DFT results

[r2SCAN+rVV10] GaAl3N4 in Pm: computed direct band gap = 3.911 eV; vs experiment: Al0.75Ga0.25N (alloy, wurtzite, P63mc): band gap = 5.25 eV (film, 300 K, deep-UV photoluminescence)
[PET-OMAD-S (machine-learned potential)] InGa2P3 in Imm2, at 4 GPa: average volume per atom = 20.7 Å³/atom